Calculated properties

[PBE] (010) CdHgZnTe3 surface [Imm2], slab thickness = 4.6 Å: electron affinity = 3.7 eV
[revPBE+D3(BJ)] (10-10) In6SbAs2P3 surface [P31m], slab thickness = 19.5 Å: electron affinity = 4.0 eV
[rVV10] TiSn2S4Se2 [Cm], two-dimensional (2D) nanosheet, 1L (remark: doubtful): electron affinity = 5.9 eV
[r²SCAN+D3(BJ)] tungstenite (WS2) [P63/mmc], two-dimensional (2D) nanosheet, 2 monolayers: electron affinity = 3.9 eV; vs measured: WS2 (R3m): electron affinity = 3.62 eV (film, 1 layer, inverse photoemission with UPS)
[PBEsol] (10-10) trigonal K2GeF6 surface, slab thickness = 4.9 Å: electron affinity = 1.2 eV
[PBEsol] (001) α-Ge surface, H-terminated 15.6 Å slab: electron affinity = 3.8 eV
[HSE06@PBE] In2S3 [R-3c], (10-11) surface, 11.0 Å film: electron affinity = 5.2 eV
[HSE06] (001) scheelite ThGeO4 surface, slab thickness = 11.5 Å: electron affinity = 2.3 eV